{"formula": "ordered Ta₀.₅Nb₀.₅N", "sg": "Pmma", "xc": "HSEsol+SOC", "cell volume per atom [Å3/atom]": 10.3}
{"formula": "TiWNbC₃", "sg": "P3m1", "xc": "MACE-MPA-0 (machine-learned potential)", "cell volume per atom [Å3/atom]": 10.6}
{"formula": "ScInCS", "sg": "P2/m", "case": "+1.5% uniaxial strain along [001]", "xc": "DFT (PBEsol)", "cell volume per atom [Å3/atom]": 15.8}
{"formula": "Co₂CuSn₄", "sg": "C2/m", "xc": "PET-OMat-S (machine-learned potential)", "cell volume per atom [Å3/atom]": 20.9}
{"formula": "NiAg2Mn2O6", "sg": "R3", "xc": "DFT (PBEsol)", "cell volume per atom [Å3/atom]": 11.1}
{"formula": "BaAg₂GeS₃Se", "sg": "P2₁", "case": "biaxially strained by -3% in the (100) plane", "xc": "DFT (PBEsol)", "cell volume per atom [Å3/atom]": 23.4}
{"formula": "SrWAs₃", "sg": "C2/m", "xc": "PET-OMAD-S (machine-learned potential)", "cell volume per atom [Å3/atom]": 26.3}
{"formula": "Nb₁₅V", "sg": "Cmmm", "xc": "GFN1-xTB (tight binding)", "cell volume per atom [Å3/atom]": 18.3}
{"formula": "Cs2La2TeSe3", "sg": "P3m1", "xc": "HSE06 hybrid DFT", "cell volume per atom [Å3/atom]": 37.9}
{"formula": "TiMoN", "sg": "I41md", "case": "+2% uniaxial strain along [110]", "xc": "PET-OMat-S (machine-learned potential)", "cell volume per atom [Å3/atom]": 12.4}
{"formula": "Mg₆SeS₂Te₃", "sg": "P31m", "xc": "r²SCAN+D4", "cell volume per atom [Å3/atom]": 28.1}
{"formula": "Ta4IrCu3", "sg": "Pmmm", "case": "+2.25% uniaxial strain along [010]", "xc": "SG4", "cell volume per atom [Å3/atom]": 14.9}
{"formula": "C₃H₂₀N₄O₁₀", "sg": "Fmm2", "case": "at a pressure of 4 GPa", "xc": "HSE06+D3(BJ)", "cell volume per atom [Å3/atom]": 7.1, "experimental value": "C3H20N4O10 (Fmm2) at ambient pressure: volume = 8.10 Å³/atom (diffraction)"}
{"formula": "SrMn3O4", "sg": "Cmmm", "xc": "MACE-MPA-0 (machine-learned potential)", "cell volume per atom [Å3/atom]": 15.4}
{"formula": "TiZn₂Al₅", "sg": "C2/m", "xc": "DFT (PBEsol)", "cell volume per atom [Å3/atom]": 15.7}
{"formula": "ordered CrSb₀.₂₅P₁.₇₅", "sg": "P1", "case": "at a pressure of 5 GPa", "xc": "r2SCAN meta-GGA", "cell volume per atom [Å3/atom]": 13.1}